Computed values

Formula; Space group; Case; Method; Remark; Result; observed
SnCSi6; Pm, monoclinic; -; DFT (PBEsol); -; "N(E) within ~0.4 eV of E_F 0.166 states/eV per atom; enthalpy of mixing ΔH_mix from the P3m1 end members SnSi3 and CSi3 16.82 meV/atom"; -
lanthanum molybdenum sulfide; R-3, rhombohedral; neutral molybdenum vacancy defect, 30-atom host supercell; DFT (PBE); doubtful: the average over energy may be far from the value at the Fermi level itself, and can even change the other way; N(E) within ~0.4 eV of E_F 0.327 states/eV per atom; -
aurostibite (gold diantimonide); -; -; DFT (PBE); -; N(E) within ~0.4 eV of E_F 0.408 states/eV per atom; -
PtSnTe4; P2/m, monoclinic; antimony on the tin site, 1-in-4 replacement; DFT (r2SCAN); -; N(E) within ~0.4 eV of E_F 0.382 states/eV per atom; -
diiridium phosphide; Fm-3m, cubic; tellurium on the phosphorus site, 1-in-8 replacement; DFT (PBEsol); -; N(E) within ~0.4 eV of E_F 0.309 states/eV per atom; -
NiPdCoFe3; Amm2, orthorhombic; platinum on the palladium site, 25% Pt doping; DFT (LDA); -; "N(E) within ~0.4 eV of E_F 1.003 states/eV per atom; spin polarization P close to the Fermi level -46.63 %; total spin moment m_s of the cell 42.03 μ_B; largest local magnetic moment (spin contribution) 2.752 μ_B"; -
bcc nickel; -; -; DFT (LDA); -; "N(E) within ~0.4 eV of E_F 2.113 states/eV per atom; spin polarization P close to the Fermi level -37.11 %; largest local magnetic moment (spin contribution) 0.427 μ_B"; Ni (Fm-3m): ordered moment 0.6 μB (for Ni, reduced to saturation at 0 K)
Ga2NAs; R3m, rhombohedral; -; DFT (LDA); -; N(E) within ~0.4 eV of E_F 0.145 states/eV per atom; -
SrAl2Si2; P-3m1; -; r2SCAN+rVV10; -; N(E) within ~0.4 eV of E_F 0.106 states/eV per atom; -
ordered Cs0.25Na0.75; P4/mmm, tetragonal; -; DFT (PBEsol); -; "N(E) within ~0.4 eV of E_F 0.699 states/eV per atom; highest zone-center phonon frequency of the computed cell 112.2 cm⁻¹"; -
diamond-cubic germanium; Fd-3m, cubic; neutral hydrogen interstitial, 54-atom host supercell; GFN1-xTB (tight binding); -; N(E) within ~0.4 eV of E_F 0.101 states/eV per atom; -
Ru2Ti4C3N3; Pm, monoclinic; -; DFT (PBEsol); doubtful; N(E) within ~0.4 eV of E_F 0.357 states/eV per atom; -
Ta2SiC; P4/mmm, tetragonal; -; TPSS; -; N(E) within ~0.4 eV of E_F 0.458 states/eV per atom; -
ordered Ga0.5Al0.5; R-3m, rhombohedral; -; r2SCAN+rVV10; -; N(E) within ~0.4 eV of E_F 0.391 states/eV per atom; -
Zr2SeTe3; P3m1; neutral Se interstitial, 24-atom cell; DFT (r2SCAN); -; N(E) within ~0.4 eV of E_F 0.275 states/eV per atom; -
Pb3La4; I-43d, cubic; -; DFT (r2SCAN); -; N(E) within ~0.4 eV of E_F 0.492 states/eV per atom; -